DFT-PBEsol gives In2GaScAs4 [P3m1] an enthalpy of formation of -0.3 eV per atom.
PBE+D3 predicts that ordered In1.5Al0.5O3 [Cm] (remark: doubtful: it includes the strain energy of another functional's geometry) has an enthalpy of formation of -1.8 eV per atom.
LAK gives Sn2BiTaO6 [I4/m] (remark: doubtful: it includes the strain energy of another functional's geometry) an enthalpy of formation of -1.8 eV per atom.
As measured, LaAlO3 (R-3c) has a formation enthalpy of -1801.6 kJ/mol (perovskite, 298 K). PBE+D3 predicts that rhombohedral perovskite LaAlO3 (remark: doubtful: it includes the strain energy of another functional's geometry) has an enthalpy of formation of -3.4 eV per atom.
DFT (r2SCAN) predicts that Pb2SnTiS6 [Pmm2] (remark: doubtful: it includes the strain energy of another functional's geometry) has an enthalpy of formation of -0.7 eV per atom.
PBE+D3(BJ) gives ordered Mo0.75W0.25S2 [Imm2] an enthalpy of formation of -1.0 eV per atom.
TPSS gives cubic BaSnO3 [Pm-3m] (started as Pm-3m) (remark: doubtful: it includes the strain energy of another functional's geometry) an enthalpy of formation of -2.3 eV per atom.
DFT (r2SCAN) gives InLiO [P-42m] an enthalpy of formation of -1.0 eV per atom.
PBE+U predicts that Mn2PbSn2O8 [C2] has an enthalpy of formation of -1.5 eV per atom.
In experiments on PtCu3 (Pm-3m), the formation enthalpy is -43.2 kJ/mol. LAK predicts that PtCu3 [Pm-3m] has an enthalpy of formation of -0.2 eV per atom.
DFT-PBE predicts that SnGeHfZrO6 [R3m] has an enthalpy of formation of -2.5 eV per atom.
TPSS predicts that K3Mo2O7I [P63/mmc] (remark: doubtful: it includes the strain energy of another functional's geometry) has an enthalpy of formation of -2.0 eV per atom.
DFT (r2SCAN) gives TaP [P-6m2] an enthalpy of formation of -1.0 eV per atom.
RPBE predicts that ordered Hf0.4Ti0.6O2 [R-3m] has an enthalpy of formation of -2.9 eV per atom.
When GeO2 (P42/mnm) is measured, the formation enthalpy is -580.2 kJ/mol (crII, 298.15 K). DFT-PBE predicts that rutile GeO2 [P42/mnm] has an enthalpy of formation of -1.5 eV per atom.
DFT (LDA) gives Sn4S2SeTe [Pm] an enthalpy of formation of -0.5 eV per atom.